DFT results

[DFT-HSE06] SnTiS4 (Imma), (110) slab, thickness t = 7.5 Å: ionisation energy = 6.60 eV
[DFT-PBEsol] BiGaSb6Se4Te8, two-dimensional (2D) nanosheet (remark: doubtful): ionisation energy = 5.01 eV
[DFT-PBE] wurtzite boron phosphide, (10-10) slab, thickness t = 16.6 Å: ionisation energy = 4.92 eV
[DFT-PBE] Zn3MgS2Se2 (P3m1), (11-20) slab, thickness t = 10.0 Å: ionisation energy = 5.86 eV
[revPBE] BaCd2SbBi (P3m1), (11-20) slab, thickness t = 7.4 Å: ionisation energy = 3.32 eV
[HSE06@PBE] SnGeO4 (Cmmm), (010) slab, thickness t = 9.8 Å: ionisation energy = 8.51 eV
[DFT-PBEsol] B1 lead telluride, (001) slab, thickness t = 12.9 Å: ionisation energy = 4.56 eV [lab value: PbTe (Fm-3m): ionisation energy 5 eV (sum of gap and electron affinity)]
[DFT-PBEsol] SrCaSi (Pnma), (001) surface, 9.0 Å film: ionisation energy = 2.51 eV
[DFT-HSE06] Sb4S3Te3, sheet (remark: doubtful): ionisation energy = 6.04 eV
[DFT-PBEsol] M'-type yttrium tantalate, (010) slab, thickness t = 10.8 Å: ionisation energy = 7.62 eV
[rev-vdW-DF2] rhombohedral tungsten disulfide, two-dimensional (2D) nanosheet, 2-layer-thick film (remark: doubtful): ionisation energy = 5.40 eV [lab value: WS2 (R3m): ionisation energy 5.74 eV (film, 1 layer)]
[DFT (LDA)] rutile tin dioxide, (100) slab, thickness t = 4.8 Å: ionisation energy = 8.34 eV [lab value: SnO2 (rutile, P42/mnm): ionisation energy 8.5 eV]
[DFT-PBEsol] hafnium titanate (HfTiO4), (100)-cut slab, ca. 8 Å thick, outermost oxygen exchanged for selenium: ionisation energy = 7.03 eV
[PBEsol+D3] indium monotelluride (InTe) (P63/mmc), two-dimensional (2D) nanosheet, 2-layer-thick film: ionisation energy = 4.87 eV
[revTPSS] NaBiS2 (Fdd2), (100) surface, 8.1 Å film: ionisation energy = 4.89 eV
[HSEsol] Mg3O2Se (P-3m1), (11-20) slab, thickness t = 9.9 Å: ionisation energy = 4.36 eV